First-principles data

compound & symmetry & system & theory & remark & result & observed \\
\hline
CaGeO$_{3}$ perovskite & Pnma & - & r²SCAN & - & volume 10.4 Å3/atom & volume = 10.32 Å³/atom (diffraction) \\
Fe4GeC12O12S4 & P-1 & - & r²SCAN & - & ion-clamped dielectric constant (r²SCAN) 3.36 & - \\
pyrochlore Y$_{2}$Ge$_{2}$O$_{7}$ & - & - & HSE & - & computed band-gap energy 5.29 eV & - \\
monoclinic ZrSeS$_{2}$ & P2$_{1}$/m & - & vdW-DF3-opt2 & - & net magnetic moment μ 0.00 μ_B/atom & - \\
Ag2HgSiSe2S2 & C2 & - & HSE & - & computed band-gap energy 1.27 eV & - \\
tetragonal silver zirconium selenide (Ag$_{4}$ZrSe$_{4}$) & I-42m & - & r2SCAN+rVV10 & - & net magnetic moment μ 0.00 μ_B/atom & - \\
HfTa2GeC2 & P63/mmc & (10-12) surface & r²SCAN & - & E$_{vac}$ − E$_{F}$ 3.94 eV & - \\
tetragonal LiSrMgGaS$_{4}$ & I-4 & - & r²SCAN & - & volume 21.6 Å3/atom & - \\
La8Ge5Bi & I-4 & interstitial O & r²SCAN & - & binding energy for single-O insertion 4.89 eV; partial atomic volume of a single added O atom 20.0 Å3; net spin moment change of the simulation cell after inserting one oxygen atom 0.97 μ_B & - \\
orthorhombic sodium tantalum tungsten oxide (NaTaWO$_{6}$) & Imma & - & DD-r2SCANH with spin-orbit coupling & - & computed band-gap energy 4.97 eV & - \\
tetragonal Hf$_{4}$RhCu intermetallic & P4/mmm & - & r2SCAN+rVV10 & - & incompressibility 144 GPa & - \\
tetragonal ordered Mg$_{0.8}$Zn$_{0.2}$S & I-4 & - & r²SCAN & - & density 2.43 g/cm3; decomposition energy (negative if stable) 32 meV per atom; cohesive energy per atom 3.81 eV per atom & - \\
triclinic zinc bismuth antimonide (Zn$_{3}$Bi$_{4}$Sb$_{2}$) & P-1 & - & r2SCAN+rVV10 & - & ΔE$_{f}$ 0.12 eV per atom & - \\
tetragonal potassium barium tantalum oxide (K$_{2}$BaTa$_{2}$O$_{7}$) & I4/mmm & - & r²SCAN & - & ΔE$_{f}$ -2.99 eV per atom & - \\
trigonal magnesium nickel antimonide (MgNiSb$_{2}$) & P-3m1 & - & r²SCAN & - & density 6.41 g/cm3; decomposition energy (negative if stable) 84 meV per atom; cohesive energy per atom 3.13 eV per atom; density of states at the Fermi level 0.41 per eV per atom & - \\
cubic Al$_{32}$PN$_{31}$ & P-43m & - & r²SCAN & - & volume 10.7 Å3/atom & - \\
cubic bismuth indium selenide (Bi$_{3}$In$_{5}$Se$_{12}$) & Ia-3d & - & r²SCAN & - & separation between the STH level and the top of the valence band 0.73 eV; self-trapped hole (STH) binding energy 0.505 eV & - \\
brannerite-type MnV$_{2}$O$_{6}$ & C2/m & (10-1)-oriented surface & r2SCAN+U & - & adsorption energy for H$_{2}$O bound to a cationic metal or metalloid centre -0.78 eV; adsorption energy for CO bound to a cationic metal or metalloid centre -0.35 eV; E$_{ads}$(CO) − E$_{ads}$(H$_{2}$O) on a metal or metalloid ion 0.43 eV & - \\
RbCdGeAs2 & P-1 & - & r²SCAN & - & ΔE$_{f}$ -0.41 eV per atom & - \\
orthorhombic cobalt iron oxide (Co$_{2}$FeO$_{4}$) & Imma & - & r2SCAN+U & - & density 5.57 g/cm3; decomposition energy (negative if stable) 29 meV per atom & - \\
monoclinic sodium gold oxide (NaAuO$_{2}$) & P2$_{1}$/c & (100)-oriented surface & r²SCAN & - & IP 2.33 eV & - \\
tetragonal CeRhIn$_{5}$ intermetallic & P4/mmm & (112)-oriented surface & r²SCAN & - & surface energy 0.95 J/m2 & - \\
tetragonal BaCd$_{11}$ intermetallic & I4$_{1}$/amd & - & r²SCAN & - & computed band-gap energy 0.00 eV & - \\
monoclinic niobium oxide (Nb$_{2}$O$_{3}$) & C2/c & (100)-oriented surface & r²SCAN & on (100), C next to Nb, H to O & activation barrier E$_{a}$ for CH$_{4}$(ads) dissociation calculated with the r2SCAN functional 1.30 eV; ΔE‡_diss from CH$_{4}$(g) (r²SCAN) 1.076 eV; E$_{ads}$(dissociated CH$_{4}$, adjacent fragments, r2SCAN) 0.70 eV; r2SCAN saddle-point energy for CH$_{4}$ dissociation 1.08 eV & - \\